{"compound": "YScN2", "space_group": "#156", "method": "DFT (LDA)", "electron effective mass [m_e]": 0.68}
{"compound": "vacancy-ordered double perovskite Cs2PbCl6", "space_group": "#225", "method": "HSE06@PBE", "calculated band gap [eV]": 2.58}
{"compound": "Pt3Cd", "space_group": "Pm-3m", "method": "PET-OMat-S (machine-learned potential)", "volume [Å³/atom]": 16.5}
{"compound": "wurtzite ZnO", "space_group": "P63mc", "system": "+1.5% biaxial strain in the (0001) plane", "method": "DFT-PBEsol", "lattice constant a [Å]": 3.280, "lattice constant c [Å]": 5.133, "density [g/cm³]": 5.652, "mean distance to the nearest neighbour [Å]": 1.980, "shortest distance from Zn to its first shell of neighbours [Å]": 1.980, "longest distance from Zn to its first shell of neighbours [Å]": 1.987, "expt.": "unstrained ZnO (P63mc): a = 3.252, c = 5.203 Å, density = 5.6 g/cm³ (pigment)"}
{"compound": "GaAlP2", "space_group": "P-4m2", "system": "+2% biaxial strain in the (001) plane", "method": "DFT-PBEsol", "volume [Å³/atom]": 20.7}
{"compound": "Au", "system": "under 4.5 GPa pressure", "method": "PBE+SOC", "density of states within about 0.2 eV of the Fermi level [states/eV per atom]": 0.290, "mean Fermi velocity [10⁵ m/s]": 13.14}
{"compound": "CaZn2P2", "space_group": "P-3m1", "system": "-3% uniaxial strain along [0001]", "method": "LDA (VWN)", "electron effective mass [m_e]": 0.32}
{"compound": "In2Si2O7", "space_group": "C2/m", "method": "PET-OMAD-S (machine-learned potential)", "remark": "without LO-TO splitting", "highest zone-center phonon [cm-1]": 1126, "expt.": "highest zone-centre phonon = 1175 cm⁻¹ (infrared spectroscopy)"}
{"compound": "fluorite-type CoSi2", "space_group": "#225", "system": "+2% [110] uniaxial strain, lateral dimensions fixed", "method": "DFT-PBEsol", "density of states within about 0.2 eV of the Fermi level [states/eV per atom]": 0.350, "mean Fermi velocity [10⁵ m/s]": 7.317, "Drude plasma energy (mean over directions) [eV]": 6.355, "resistivity times mean free path, ρλ (mean over directions) [10⁻¹⁶ Ω m²]": 9.363, "energy relative to the unstrained cell [meV/atom]": 4.884, "uniaxial stress, positive in tension [GPa]": 6.111, "expt.": "unstrained CoSi2 (Fm-3m): plasma energy = 5.8 eV (optical)"}
{"compound": "KCl", "system": "under 4 GPa pressure", "method": "r2SCAN+D3(BJ)", "hole mass (harmonic mean over directions) [m_e]": 1.385}
{"compound": "Pd", "system": "under 5 GPa pressure", "method": "DFT-PBEsol", "resistivity at 300 K [μΩ cm]": 7.5, "expt.": "Pd (fcc, Fm-3m) at ambient pressure: resistivity = 10.8 μΩ cm (273 K)"}
{"compound": "TiN", "method": "DFT-r2SCAN", "electron-phonon coupling constant λ": 0.759, "electrons' mean free path at 300 K [nm]": 3.715}
{"compound": "CuAu-ordered InGaP2", "space_group": "P-4m2", "method": "DFT-PBE", "hole mass (harmonic mean over directions) [m_e]": 0.142}
{"compound": "β-SrCN2", "space_group": "R-3m", "system": "-1.6% biaxial strain in the (0001) plane", "method": "DFT (LDA)", "electron effective mass [m_e]": 0.55}
{"compound": "K2CdCl4", "space_group": "#139", "method": "vdW-DF2", "formation energy [eV/atom]": -1.90}
{"compound": "B2 TiOs", "method": "optB88-vdW", "calculated band gap [eV]": 0.00, "expt.": "band gap = 0 eV (B2, a metal, no gap)"}